DFT results

* LaFeS3 (R3m), at 1.5 gigapascals: DFT-PBE cell length a 6.474 Å, lattice parameter c 7.954 Å, theoretical density 5.020 g cm⁻³, mean nearest-neighbour distance 2.376 Å, minimum distance from Fe to its nearest neighbors 2.212 Å, longest Fe bond length in the first coordination shell 2.421 Å
* CdZnGa4O8 (F-43m): DFT (LDA) electron effective mass 0.21 m₀
* VNiCu (Imm2), +3% [001] uniaxial strain, lateral dimensions fixed: DFT (LDA) DOS at EF 0.706 states/eV per atom, ⟨vF⟩ 3.430 10⁵ m/s, energy relative to the unstrained structure 11.62 meV/atom, stress along the uniaxial loading direction (positive for tension) 10.66 GPa
* B6AsSb5 (Cm): MACE-MPA-0 (machine-learned potential) lowest zone-center optical phonon frequency (negative if imaginary) 87.88 1/cm
* trigonal platinum dibismuthide (P31m): DFT-PBE theoretical density 12.49 g cm⁻³, mean nearest-neighbour distance 2.817 Å, cell length a 6.688 Å, lattice parameter c 6.312 Å, shortest Pt–X distance (X any atom) 2.771 Å [measured: a = 6.571, c = 6.171 Å (trigonal layered, noncentrosymmetric P31m, single crystal, single-crystal X-ray diffraction); PtBi2 (pyrite, Pa-3): density 13.526 g/cm³ (298 K)]
* La2Sc2FeRh (Pnma): DFT-PBE cell length a 7.176 Å, unit-cell edge length b 4.554 Å, lattice parameter c 17.13 Å
* In4SbAs3 (P-43m): SCAN volume per atom 29.8 Å³/atom
* In2Ga5N7 (I-4m2), -1.6% biaxial strain in the (001) plane: SevenNet-0+D3(BJ) (machine-learned potential) energy relative to the unstrained structure 3.861 meV/atom, average in-plane normal stress (+ tensile, − compressive) -3.122 GPa
* RhCo (Pm-3m): WC+SOC magnetic moment per atom 1.53 μB/atom
* KLiTa2O6 (R3): rSCAN computed band-gap energy 5.07 eV
* NiSi (Pnma), on the lattice of TiSi: DFT-PBEsol density of states within about 0.4 eV of the Fermi energy 0.571 states/eV per atom
* NbNiAl2 (I-4m2), under biaxial strain of +1.5% in the (001) plane: DFT (r2SCAN) density of states within about 0.2 eV of the Fermi energy 0.814 states/eV per atom, energy relative to the unstrained structure 4.041 meV/atom, average in-plane normal stress (+ tensile, − compressive) 3.081 GPa